DFT results

Li4Sr (P63/mmc), neutral H interstitial, 30-atom cell, Li-rich by MACE-MPA-0 (machine-learned potential) => formation energy E_f -0.81 eV
In2GaP2As (Imm2), (010) surface, 6.1 Å film by HSE06@PBE => valence band maximum below the vacuum level 5.24 eV
CrB-type CaSi (Cmcm), (100) surface, 6.7 Å film by DFT (r2SCAN) => electron work function 3.63 eV
tetragonal Na2SbPN4 (I-4) by PET-MAD-S 1.6 (machine-learned potential) => E_form -0.37 eV per atom
(11-20)-oriented trigonal ordered Mg0.5Zn0.5O surface (P3m1), 8.2 Å thin film by PBEsol+U (remark: doubtful: it includes the strain energy of another functional's geometry) => E_surf 1.27 J m-2
(0001)-oriented hexagonal sodium antimonide surface, 9.5 Å thin film by HSE06@PBE => valence band maximum below the vacuum level 3.17 eV; vs expt.: Na3Sb (P63/mmc): ionisation energy 3.1 eV (film, photoelectric threshold energy, photoemission threshold)
(001)-oriented α-cristobalite silicon dioxide surface (P4_12_12), 5.3 Å thin film by PBE+D3(BJ) (remark: doubtful: it includes the strain energy of another functional's geometry) => E_surf 2.07 J m-2; vs expt.: SiO2 (amorphous): mean surface energy 0.259 J/m² (296 K, heat of solution)
Ta2Se3S (P3m1), neutral S-on-Se antisite (site 3 of 3), 24-atom cell, from the pure elements by PBE+D3(BJ) => formation energy E_f -0.55 eV
HfTiSi2 (Pmn21) by DFT (PBEsol) => computed E_gap 0.00 eV
CsAlS2 (Fd-3m) by DFT (PBE) => G_H 12.77 GPa, Hill Young's modulus E_H 34.43 GPa, elastic stiffness coefficient c11 44.63 GPa, elastic stiffness coefficient c12 34.30 GPa, elastic stiffness coefficient c44 23.03 GPa, highest phonon frequency at q = 0 for the cell used in the calculation 486.3 cm^-1
(11-20)-oriented rhombohedral Ti2Pt2GeSi surface (R3m), 8.3 Å thin film by DFT (PBEsol) => E_surf 2.21 J m-2
monoclinic Zn2SnGeN4 (Pc), neutral vacancy on the nitrogen sublattice (site 1 of 4), supercell size: 32 atoms, reference: pure elements by DFT (r2SCAN) (remark: doubtful: it includes the strain energy of another functional's geometry) => formation energy E_f 2.40 eV
Au3Cu (Pm-3m), neutral Au vacancy, 32-atom cell, Au-rich by PBE+D4 (remark: doubtful: it includes the strain energy of another functional's geometry) => formation energy E_f 1.07 eV
Hf2SSeTe2 (Cm), P substituting for S (site 2 of 2), 1 in 4 by PBE+D3(BJ) => substitutional energy 1.89 eV
eta-AuSn4 (Ccce) by DFT (PBE) => average volume per atom 26.2 Å^3/atom; vs expt.: AuSn4 (Aea2): volume 24.84 Å³/atom (diffraction)
L12 Fe3Ga (Pm-3m), zinc on the gallium site, x_Zn = 12.5% by DFT (PBEsol) => lattice parameter a 3.597 angstrom, ⟨d_NN⟩ (dopant site, 12-fold coordination) 2.540 angstrom, change in cell volume per atom -0.131 %
Bi2Te3 (R-3m), sheet, 1 layer by HSE06@PBE => electron affinity (EA) 4.11 eV; vs expt.: Bi2Te3 (R-3m): electron affinity 5.2 eV
trigonal CaZn2Sb2 (P-3m1), aluminum on the zinc site, 1 in every 12 substituted by DFT (PBE) => substitutional energy 0.44 eV
orthorhombic CdHgZn2Se4 (Pmm2) by DFT (PBE) => lattice parameter a 4.206 angstrom, lattice parameter b 8.408 angstrom, c 6.038 angstrom, mass density 5.908 g/cm³, nearest-neighbor distance averaged over all atoms 2.546 angstrom, avg. distance from Zn to its 4 NNs 2.504 angstrom
trigonal Hf3TaSe7Te (P3m1), neutral vacancy on the selenium sublattice (site 5 of 7), supercell size: 36 atoms, reference: pure elements by DFT (PBE) (remark: doubtful: it includes the strain energy of another functional's geometry) => formation energy E_f 3.66 eV
(11-20)-oriented rhombohedral Hg2PBr surface (R3m), 6.4 Å thin film by revPBE => electron affinity (EA) 3.07 eV
Mg2ZnSTe2 (P3m1) by PBE+D3(BJ) => computed lowest direct bandgap 0.696 eV
(110)-oriented zinc-blende aluminum arsenide surface (F-43m), 8.1 Å thin film by DFT (PBEsol) (remark: doubtful: it includes the strain energy of another functional's geometry) => E_surf 0.79 J m-2
MoWTe4 (P-6m2), S substituting for Te (next to 3 W), 1 in 16 by rVV10 => lattice parameter a 3.570 angstrom, c 14.23 angstrom, ⟨d_NN⟩ (dopant site, 3-fold coordination) 2.454 angstrom, change in cell volume per atom -1.644 %